PBEsol predicts that orthorhombic ZrGeO4 (Pmn21) (remark: without LO-TO splitting) has a highest Γ-point phonon frequency of 785 cm⁻¹. When ZrGeO4 (I41/a) is measured, the highest zone-centre phonon is 802 cm⁻¹ (powder, Raman spectroscopy).
MACE-MPA-0 (machine-learned potential) gives monoclinic CsLiMgO2 (C2/m) (remark: without LO-TO splitting) a highest Γ-point phonon frequency of 547 cm⁻¹.
r2SCAN gives tetragonal PbCdSn2Sb4 (I-4) (remark: without LO-TO splitting) a highest Γ-point phonon frequency of 168 cm⁻¹.
r2SCAN predicts that In4NAs3 (R3m) (remark: without LO-TO splitting) has a highest Γ-point phonon frequency of 497 cm⁻¹.
HISS+SOC predicts that ZrV3C4 (Pm-3m) (remark: without LO-TO splitting) has a highest Γ-point phonon frequency of 863 cm⁻¹.
PBEsol predicts that tetragonal RbCsMgBrCl3 (I4mm) (+1% biaxial strain in the (001) plane) (remark: without LO-TO splitting) has a highest Γ-point phonon frequency of 270 cm⁻¹.
PBEsol gives AcScWO6 (P312) (remark: without LO-TO splitting) a highest Γ-point phonon frequency of 784 cm⁻¹.
PBEsol predicts that Cd3Zn2Se2Te3 (R3m) (remark: without LO-TO splitting) has a highest Γ-point phonon frequency of 197 cm⁻¹.